{"formula": "zircon-type NbBO4", "xc": "DD-r²SCANH with spin-orbit coupling", "computed band-gap energy [eV]": 4.76}
{"formula": "ScCoRu", "sg": "Imma", "xc": "DFT-PBEsol", "cell volume per atom [Å^3/atom]": 14.4}
{"formula": "RbNa2ScCl6", "sg": "C2", "xc": "DFT-HSE06", "computed lowest direct bandgap [eV]": 5.85, "bandgap calculated with spin–orbit coupling (SOC) [eV]": 5.80}
{"formula": "Zr2TiN2", "sg": "C2/m", "case": "(101)-oriented surface", "xc": "DFT-r2SCAN", "work function [eV]": 2.58}
{"formula": "SrTa6O16", "sg": "Cm", "xc": "r²SCANh", "total (electronic + ionic) dielectric constant": 52.3}
{"formula": "Hg2CdTeSe2", "sg": "I-4m2", "xc": "r²SCAN+rVV10", "magnetic moment per atom [μB per atom]": 0.00}
{"formula": "perovskite Ti3AlC", "experiment": "bulk modulus 140.4 GPa (powder)", "xc": "DFT-r2SCAN", "bulk elastic modulus [GPa]": 163}
{"formula": "germanium diselenide", "sg": "R-3m", "case": "(10-17)-oriented surface", "xc": "r²SCAN+rVV10", "surface energy [J m-2]": 0.21}
{"formula": "Sm2Fe15Al2N3", "sg": "R-3m", "xc": "DFT-r2SCAN", "bulk elastic modulus [GPa]": 153}
{"formula": "Nd3Ag4Sn4", "sg": "Immm", "xc": "Meep, on r²SCAN", "contrast of the reticle's dense line/space pattern [%]": 93.2, "best focus (BF) difference between two pitches on the photomask [nm]": 12.0}
{"formula": "hexagonal Sc3In", "sg": "P6_3/mmc", "xc": "r²SCAN, from the optical spectrum", "intraband plasma energy ħω_p [eV]": 2.38}
{"formula": "LuCu6In6", "sg": "Immm", "xc": "DFT-r2SCAN", "bulk elastic modulus [GPa]": 99}